Calculated properties

LDA predicts that the (11-20) surface of ZnSnAs2 in P3m1 (8.4 Å film) has an electron affinity of 4.40 eV. r2SCAN+D3(BJ) gives a 2D sheet of HfZrSn2S8 in Pm, #6 (2-layer-thick film) an electron affinity of 5.34 eV. LDA predicts that a 2D sheet of WS2 in P6_3/mmc, #194 (3-layer-thick film) has an electron affinity of 4.27 eV. Experiment gives WS2 (R3m) an electron affinity of 3.62 eV (film, 1 layer, inverse photoemission with UPS). LDA gives thortveitite-type Y2Si2O7(110) surface (10.8 Å thick film) an electron affinity of 2.61 eV. PBEsol gives GaAlNAs(11-20) surface in P3m1, #156 (5.3 Å thick film) an electron affinity of 4.61 eV. PBEsol gives InGaAlAs3(11-20) surface in P3m1, #156 (6.2 Å thick film) an electron affinity of 4.70 eV. PBEsol predicts that the (010) surface of MgLa2TiO6 in P21/c (5.6 Å film) has an electron affinity of 1.95 eV. PBEsol gives the (001) surface of HfO2 in Pbca (15.1 Å film) an electron affinity of 3.96 eV. Measurements on HfO2 (phase not stated) find an electron affinity of 2.5 eV. HSE06 gives a 2D sheet of InTaS2Se2 in Pm, #6 (2-layer-thick film) (remark: doubtful) an electron affinity of 5.41 eV. rev-vdW-DF2 predicts that a 2D sheet of PbSnI6 in R3, #146 (layer number N = 1) has an electron affinity of 5.60 eV. r2SCAN predicts that a 2D sheet of HfZrSnS6 has an electron affinity of 5.89 eV. HSE06@PBE gives the (10-10) surface of wurtzite GaN in P63mc (8.4 Å film) an electron affinity of 3.86 eV. Measurements on it find an electron affinity of 4.06 eV ((10-10) face, scanning tunnelling spectroscopy in vacuum). LDA predicts that rutile ZnF2(001) surface (4.7 Å thick film) has an electron affinity of 3.43 eV. PBEsol gives the (100) surface of LiGaS2 in Pmn21 (13.3 Å film) an electron affinity of 3.83 eV. r2SCAN predicts that TiWO5(100) surface in Pmn2_1, #31 (3.8 Å thick film) has an electron affinity of 4.12 eV. r2SCAN+rVV10 predicts that ordered Hf0.5Ti0.5O2(100) surface in C2, #5 (9.7 Å thick film) has an electron affinity of 4.51 eV. PBE0@PBE predicts that the (11-20) surface of Li4PCl in R-3m (4.2 Å film) has an electron affinity of 1.67 eV. HSE06@PBE predicts that PbSnTe2(110) surface in P4/mmm, #123 (13.0 Å thick film) has an electron affinity of 3.33 eV. LDA gives Sc2GaN3(10-10) surface in P-3m1, #164 (10.9 Å thick film) an electron affinity of 3.65 eV. PBE gives a sheet of GeSe an electron affinity of 3.39 eV. PBE+D3 gives ordered In0.5Ga0.5Sb(100) surface in Pmn2_1, #31 (8.9 Å thick film) an electron affinity of 3.70 eV. PBE gives A-La2O3(0001) surface (18.5 Å thick film) an electron affinity of 1.54 eV. In the lab, La2O3 (P-3m1) shows an electron affinity of 1.9 eV. HSE06@PBE predicts that a 2D sheet of In2Ga2SeSTe2 (remark: doubtful) has an electron affinity of 3.60 eV. optB88-vdW predicts that the (11-20) surface of wurtzite MgSe in P63mc (8.4 Å film) has an electron affinity of 3.47 eV. PBEsol gives the (100) surface of ZrHf3O8 in Cmmm (6.8 Å film) an electron affinity of 3.51 eV. PBE gives rock-salt PbSe(001) surface (18.3 Å thick film) an electron affinity of 3.65 eV. As measured, PbSe (Fm-3m) has an electron affinity of 4.2 eV. r2SCAN+D4 predicts that a slab cut parallel to the (100) plane of In2NP (≈8-Å-thick layer, indices in the ordered crystal's lattice basis) has an electron affinity of 4.34 eV. PBEsol gives body-centered tetragonal ZnO(100) surface (8.3 Å thick film) an electron affinity of 4.52 eV. Experiment gives ZnO (P63mc) an electron affinity of 4.35 eV (approximate). PBEsol predicts that Pb4SSe2Te(100) surface in C2/m, #12 (14.2 Å thick film) has an electron affinity of 4.31 eV. PBEsol+D3(BJ) gives a 2D sheet of beta-InSe (layer number N = 1) an electron affinity of 4.45 eV. Measurements on InSe (layered, R3m) find an electron affinity of 4.45 eV (few layers). PBE0@PBE gives a 2D sheet of CaH2O2 in P-3m1, #164 (2-layer-thick film) an electron affinity of 0.56 eV. PBE+D3(BJ) predicts that a 2D sheet of ordered InSe0.5S0.5 in R3m, #160 (2-layer-thick film) (remark: doubtful) has an electron affinity of 4.86 eV.